Computed values

When BaClF (F4̄3m, #216) (at 4 GPa) is calculated with GGA-PBE, the cell volume per atom is 25.5 A^3/atom. When BaClF (P4/nmm) at ambient pressure is measured, the volume is 23.56 Å³/atom (diffraction).